Calculated properties

We ran DFT (r2SCAN) on ZnTeO4 (space group P2/c) and found that its volume is 11.2 Å^3/atom.

We ran DFT (LDA) on δ-tungsten monocarbide (at a pressure of 2.5 GPa) and found that its volume is 10.1 Å^3/atom. As measured, WC (P-6m2) at ambient pressure has a volume of 10.38 Å³/atom (300 K, diffraction).

When hafnium metal (space group Fm-3m) is calculated with DFT (PBE), the volume is 22.6 Å^3/atom. In the lab, Hf (P63/mmc) shows a volume of 22.38 Å³/atom (diffraction).

We ran BLYP on Ti2AlN MAX phase (ε_biax = -2% in the (0001) plane) and found that its volume is 13.4 Å^3/atom.

When A15 Mo3Ge (space group Pm-3n) is calculated with DFT (PBEsol), the volume is 14.8 Å^3/atom.

When Mg6BiSb3 (space group Cm) is calculated with DFT (PBE), the volume is 26.9 Å^3/atom.

We ran DFT (PBEsol) on GaBAsSb (space group R3m) (ε_biax = +0.8% in the (0001) plane) and found that its volume is 20.5 Å^3/atom.

When ordered In0.5Al0.5N (space group P3m1) is calculated with DFT (PBE), the volume is 13.3 Å^3/atom.

We ran PET-OMat-S (machine-learned potential) on GaAl3As4 (space group P3m1) and found that its volume is 23.6 Å^3/atom.

When vacancy-ordered double perovskite cesium hexaiodotellurate(IV) (ε_biax = +0.8% in the (001) plane) is calculated with SevenNet-l3i5 (machine-learned potential), the volume is 49.7 Å^3/atom.

We ran MACE-MPA-0 (machine-learned potential) on RuRh (space group R-3m) and found that its volume is 14.1 Å^3/atom.

When B2NP (space group Amm2) (uniaxial strain ε = -4.5% along [100]) is calculated with PET-MAD-S 1.6+D3(BJ) (machine-learned potential), the volume is 10.2 Å^3/atom.

When molybdenum monophosphide (space group P-6m2) is calculated with DFT (PBEsol), the volume is 14.1 Å^3/atom. In the lab, it shows a volume of 14.35 Å³/atom (diffraction).

When rock-salt strontium monosulfide (space group Fm-3m) (at a pressure of 6 GPa) is calculated with DFT (PBEsol), the volume is 24.3 Å^3/atom. Measurements on SrS (Fm-3m) at ambient pressure find a volume of 27.14 Å³/atom (diffraction).

We ran DFT (r2SCAN) on NaNCO (space group R3m) (-1.2% biaxial strain in the (0001) plane) and found that its volume is 13.5 Å^3/atom. Experimentally, unstrained NaNCO (R3m) has a volume of 13.93 Å³/atom (diffraction).

When fluorite ceric oxide (ε_biax = +2% in the (001) plane) is calculated with LAK, the volume is 14.2 Å^3/atom. Measurements on unstrained CeO2 (Fm-3m) find a volume of 13.18 Å³/atom (298 K, diffraction).

When TlLi2Sb (space group Fm-3m) is calculated with DFT (LDA), the volume is 20.1 Å^3/atom.

When antifluorite dilithium sulfide (space group Fm-3m) is calculated with PET-OMat-S (machine-learned potential), the volume is 15.4 Å^3/atom. When it is measured, the volume is 15.62 Å³/atom (diffraction).

We ran vdW-DF on 4H-Au (space group P63/mmc) and found that its volume is 18.8 Å^3/atom. Experimentally, Au (Fm-3m) has a volume of 16.96 Å³/atom (diffraction).

We ran DFT (PBEsol) on half-Heusler titanium nickel stannide (space group F-43m) (at a pressure of 7.5 GPa) and found that its volume is 16.0 Å^3/atom. When TiNiSn (F-43m) at ambient pressure is measured, the volume is 17.47 Å³/atom (diffraction).

When antifluorite dilithium selenide (space group Fm-3m) is calculated with vdW-DF-cx, the volume is 18.2 Å^3/atom. When Li2Se (Fm-3m) is measured, the volume is 18.05 Å³/atom (diffraction).

When silicon(IV) selenide (space group P4_12_12) is calculated with DFT (PBE), the volume is 27.4 Å^3/atom. Measurements on SiSe2 (Ibam) find a volume of 28.28 Å³/atom (diffraction).

When hexagonal close-packed elemental tin is calculated with PBE+D3(BJ), the volume is 26.5 Å^3/atom. As measured, Sn (I41/amd) has a volume of 27.06 Å³/atom (298 K, diffraction).

When Sn4TeSe3 (space group Pm-3m) is calculated with DFT (PBE), the volume is 29.1 Å^3/atom.

When L12 Pd3Au (space group Pm-3m) is calculated with EAM (force field), the volume is 15.3 Å^3/atom.

When wurtzite boron nitride is calculated with r2SCAN+D3(BJ), the volume is 5.8 Å^3/atom. In the lab, BN (F-43m) shows a volume of 5.91 Å³/atom (diffraction).

We ran PET-OMat-S (machine-learned potential) on silver aluminium oxide (space group P6_3/mmc) (at a pressure of 4 GPa) and found that its volume is 11.1 Å^3/atom. When AgAlO2 (P63/mmc) at ambient pressure is measured, the volume is 11.09 Å³/atom (diffraction).

We ran DFT (PBE) on 2H-SiC (space group P63mc) and found that its volume is 10.5 Å^3/atom. In experiments on SiC (P63mc), the volume is 10.34 Å³/atom (diffraction).

We ran DFT (LDA) on rutile germanium(IV) oxide (space group P4_2/mnm) and found that its volume is 9.4 Å^3/atom. Experimentally, it has a volume of 9.26 Å³/atom (diffraction).

We ran DFT (r2SCAN) on dizirconium silicide (space group I4/mcm) and found that its volume is 19.4 Å^3/atom. As measured, Zr2Si (I4/mcm) has a volume of 19.39 Å³/atom (diffraction).

When rock-salt lead monotelluride is calculated with DFT (PBEsol), the volume is 33.3 Å^3/atom. In experiments on it, the volume is 33.61 Å³/atom (298 K, diffraction).

When delta-HAlO2 (space group Pmn2_1) is calculated with PET-OMAD-S (machine-learned potential), the volume is 7.0 Å^3/atom. In the lab, it shows a volume of 7.05 Å³/atom (diffraction).